How well do first-principles methods describe MnPdGe (P-62m)?

Volume
- calculated, MACE-MPA-0 (machine-learned potential): 14.95 Å³/atom
- calculated, AM05: 14.2 Å³/atom
- calculated, LDA: 13.72 Å³/atom
- calculated, r²SCAN: 15.39 Å³/atom
- calculated, PBEsol: 14.24 Å³/atom
- calculated, PBE: 15.02 Å³/atom
- experiment: 15.17 Å³/atom (diffraction)